DFT results

Ba2MgRuO6 [Fm-3m], Sn substituting for Mg, 1 in 4 by DFT-PBEsol (remark: not the ground state) => energy of substitution 1.6 eV
ordered MoAs0.25P0.75 [Pm] by DFT-PBEsol => formation enthalpy -0.6 eV/atom
Ag2O3 [Fdd2], indium substitutional on silver (InAg), substitution level 1/12 by DD-r2SCANH => calculated width of the largest electronic gap close to E_F 1.225 eV, calculated energy of the lowest unoccupied state relative to the highest occupied state 1.225 eV
tiemannite (HgSe), Sc incorporated on the Hg sublattice, 1/16 substitution by DFT (r2SCAN) (remark: doubtful) => energy of substitution -3.0 eV
rock-salt InAs by DFT-PBEsol => atomic volume 23 A^3/atom [experimental value: InAs (F-43m): volume = 27.79 Å³/atom (diffraction)]
(100)-oriented V7Ru surface [I4/mmm], 10.5 Å thick layer by AM05 (remark: doubtful: it includes the strain energy of another functional's geometry) => surface energy per unit area 3.0 J/m2
(100)-oriented Ba4As2O surface [I4mm], 10.1 Å thick layer by SCAN+rVV10 => ionisation energy 2.1 eV
Ni5AuAgIn5 [Cm], platinum substitutional on nickel (PtNi) (site 1 of 3), substitution level 1/15 by DFT (r2SCAN) => DOS within ~0.4 eV of E_F 0.452 states/eV per atom